Computed values

1. Be1 Ge1 N8 Si5 (Pm): r2SCAN meta-GGA density 3.71 g/cc, cohesive energy (E_coh) 5.61 eV/atom
2. Ga1 In15 S16 (Pm), (100) face: r2SCAN+rVV10 (remark: perhaps lowered by a distortion) E_surf 0.62 J m-2
3. As4 Hf1 Lu2 Mg1 (I4/mmm): r2SCAN meta-GGA density 8.13 g/cc, energy above the convex hull of competing phases 27 meV atom⁻¹, cohesive energy (E_coh) 4.81 eV/atom, Fermi-level density of states 0.07 per eV per atom
4. Bi7 O48 Pd1 Pt1 Sc7 Sr16 (P-1), (001) face: r2SCAN meta-GGA E_surf 1.17 J m-2
5. K1 O5 Sc3 (C2/m): r2SCAN+rVV10 formation energy per atom -3.46 eV/atom
6. S1 Se1 Sn1 (R3m): HSE06+D3 magnetic moment 0.00 μB per atom
7. B2 Pd15 (P3), (0001) face, slab: large: RPBE E_ads(H) from RPBE -0.49 eV, E_ads(O) from RPBE 1.17 eV, ΔE_H* − ΔE_O* (RPBE) -1.66 eV
8. B1 Pd6 (C2): r2SCAN meta-GGA density 10.97 g/cc, energy above the convex hull of competing phases 35 meV atom⁻¹, cohesive energy (E_coh) 4.57 eV/atom, Fermi-level density of states 0.63 per eV per atom
9. MgAl6As4Se4 (F-43m): r2SCAN+rVV10 V/N 24.0 Å^3/atom
10. Ge2 Mg1 Na1 Sc1 Se6 (P312): HSE06 hybrid DFT theoretical minimum vertical gap between the valence and conduction bands 2.47 eV, theoretical band gap with SOC 2.36 eV
11. I2 O6 Zn1 (P21): PBE0 theoretical minimum vertical gap between the valence and conduction bands 5.70 eV, theoretical band gap with SOC 5.61 eV, density 5.00 g/cc, energy above the convex hull of competing phases -91 meV atom⁻¹ [experimental value: optical gap = 3.9 eV (at room temperature, by optical absorption); I2 O6 Zn1 (phase not stated): density = 5.063 g/cm³ (278 K)]
12. Cd1 Cu2 Ge3 S8 (R-3m), (01-12) face: r2SCAN meta-GGA E_surf 0.37 J m-2